Calculated properties

Within r²SCAN, a (110)-oriented surface of hawleyite (CdS) (18.7 Å thick film) is found to have an electron affinity χ of 4.52 eV. Experiment gives CdS (P63mc) an electron affinity of 4.8 eV (single crystal, photoemission).
Within LDA, the (11-20) In2S3 surface [R-3] (9.7 Å thick film) is found to have an electron affinity χ of 5.56 eV.
N-site O (O_N) (site 2 of 3) in HfTi4N5 [R-3m] (with 20% oxygen) was studied in r²SCAN, where its density of states N(E) averaged over approximately EF ± 0.4 eV equals 0.427 states/eV per atom.
Within AM05, 3R-CaSi2 is found to have a calculated band gap of 0.00 eV. When CaSi2 (R-3m) is measured, the band gap is 0 eV (3-layer polytype, metallic, no gap).